DFT results

DFT (r2SCAN) predicts that As1 Bi1 O6 Rb2 (No. 225) has an electronic density of states near the Fermi level (within about 0.4 eV) of 0.400 states/eV per atom.
LAK predicts that ordered Sn0.25Si0.75 (No. 156) has a V/N of 24.2 Å3/atom.
DFT-PBE gives ordered Ge0.4Si0.6 (No. 12) an a-axis length of 13.09 angstrom, a b lattice parameter of 3.947 angstrom, a lattice parameter c of 9.668 angstrom and an interaxial angle β in the conventional cell of 119.5 deg.
PBE+D3(BJ) gives the neutral H interstitial in Mo1 S4 Ta1 (No. 187) (24 atoms per supercell, pure elements as reference) an E_form of 0.04 eV.
DFT (r2SCAN) gives C1 Mo1 V1 (No. 119) a computed VBM–CBM gap of 0.00 eV. As measured, C1 Mo1 V1 (hexagonal) has a band gap of 0 eV (a metal, no gap).
DFT-PBE predicts that scandium tantalate (No. 65) has a V/N of 12.2 Å3/atom.
DFT-PBE gives a neutral Zn-on-Ir antisite defect in Ir2 Zn11 (No. 217) (26-atom host supercell, Ir-rich regime) (remark: doubtful: it includes the strain energy of another functional's geometry) an E_form of 1.14 eV.
DFT-PBEsol gives Ti3Nb3Al2C4 (P3m1) an a-axis length of 3.093 angstrom and a lattice parameter c of 18.60 angstrom.
rev-vdW-DF2 predicts that a free-standing 2D crystal of vanadium(III) oxide chloride (No. 59) (2L) has a WF of 5.37 eV.
DFT (r2SCAN) gives Ca at the Y position in L12 yttrium trialuminide (12.5% Ca-doped) an a-axis length of 4.247 angstrom, an average of the 12 shortest interatomic distances from the doping site of 3.001 angstrom and an atomic volume change ΔΩ/Ω0 of 0.304 %.
HSE06@PBE predicts that the (100) surface of ordered Si0.5Ge0.5 (No. 15) (9.6-Å-thick slab passivated with hydrogen) has a computed direct gap Eg,dir of 1.683 eV.
SevenNet-l3i5 (machine-learned potential) gives a neutral Zn monovacancy (site 4 of 4) in Mg1 O3 Zn2 (No. 156) (36 atoms per supercell, pure elements as reference) an E_form of 5.12 eV.
DFT-PBEsol gives ordered Sc0.5In0.5N (No. 25) a V/N of 11.9 Å3/atom.
DFT-PBEsol predicts that V2SeS (Pmmn) has a ΔEf of -0.85 eV atom⁻¹.
PET-OMat-S (machine-learned potential) gives the (110) surface of rocksalt yttrium antimonide (10.8 Å slab) a surface energy γ of 1.03 J/m2.
DFT (LDA) gives a sheet of Ga2TeSe (P3m1) (1 layer) a computed VBM–CBM gap of 1.23 eV. In experiments on GaTe0.5Se0.5 (alloy, monoclinic, C2/m), the band gap is 1.8 eV (nanostructure, photoluminescence).